Calculated properties

compound  symmetry  case  theory  result  expt.
titanium silicon carbide MAX phase  -  -  OFR2  bulk modulus B0 193 GPa  bulk modulus = 185.6 GPa (polycrystal, 298 K, resonant ultrasound spectroscopy)
monoclinic sodium trihydrogen selenite  P21/c, no. 14  -  r2SCANh  unit-cell parameter a 5.798 Å; b 4.855 Å; c 11.539 Å; β angle 118.20 deg  -
1T-chromium ditelluride  -  -  RPBE  site-resolved spin magnetic moment of Cr 2.70 μ_B  -
B2 IrZr  -  -  DFT-r2SCAN  formation energy -0.8 eV per atom  -
cubic erbium aluminum garnet  Ia-3d, no. 230  -  revPBE  formation energy -3.1 eV per atom  -
trigonal platinum diselenide  P-3m1, no. 164  -  SCAN  mean atomic volume 23 Å³/atom  volume = 20.18 Å³/atom (diffraction)
cotunnite-type barium bromide  -  -  r2SCAN+D3  mean atomic volume 34 Å³/atom  volume = 33.90 Å³/atom (diffraction)
Cs2AgBiBr6  Fm-3m  -  revPBE+D3  formation energy -1.1 eV per atom  -
tetragonal Ga4Pb4GeS12  P-421c, no. 114  -  BEEF-vdW  unit-cell parameter a 13.034 Å; c 6.300 Å  a = 12.673, c = 6.128 Å (tetragonal)
rocksalt gadolinium arsenide  -  -  DFT-PBEsol  formation energy -1.6 eV per atom  formation enthalpy = -74.4 kcal/mol, or -1.61 eV/atom (NaCl structure)
monoclinic lithium zirconate  -  -  LAK  mean atomic volume 10 Å³/atom  -
orthorhombic CdCs2Ge3S8  P212121, no. 19  -  r2SCAN0  calculated band gap 4.5 eV  band gap = 3.38 eV (orthorhombic)
monoclinic CuNb3O8 (copper niobium oxide)  P21/c, no. 14  at the r2SCAN geometry  HSE06 with spin-orbit coupling  calculated band gap 1.8 eV  band gap = 1.3 eV (300 K)
Cs2KMnF6  Fm-3m  -  r2SCAN+U  mean atomic volume 18 Å³/atom  -
orthorhombic iridium monosilicide  -  -  vdW-DF2  unit-cell parameter a 5.662 Å; b 3.566 Å; c 6.296 Å  a = 5.546 Å (powder, on the paper's own axes)
tetragonal Th3Si2 (thorium silicide)  P4/mbm, no. 127  -  BEEF-vdW  mean atomic volume 26 Å³/atom  volume = 25.50 Å³/atom (diffraction)